DFT results

Compound & Symmetry & Case & Theory & Result & experimental value \\
\hline
intermetallic SrPd₅ & #191 & - & PET-OMAD-S (machine-learned potential) & atomic volume 18.1 Å3/atom & volume = 18.66 Å³/atom (diffraction) \\
B1 calcium selenide & - & uniaxial strain ε = +3% along [001] & GW (G₀W₀@PBE) & computed energy band gap 3.64 eV & unstrained CaSe (NaCl type, Fm-3m): band gap = 3.85 eV (single crystal, 2 K, indirect, X conduction band to Gamma valence band) \\
potassium sodium copper oxide KNa₂CuO₂ & #107 & at a pressure of 8 GPa & PET-OMat-S+D3(BJ) (machine-learned potential) & atomic volume 14.1 Å3/atom & - \\
LiZnP & F-43m & - & HSE06@PBE & computed lowest direct band-gap energy E_dir 2.593 eV & - \\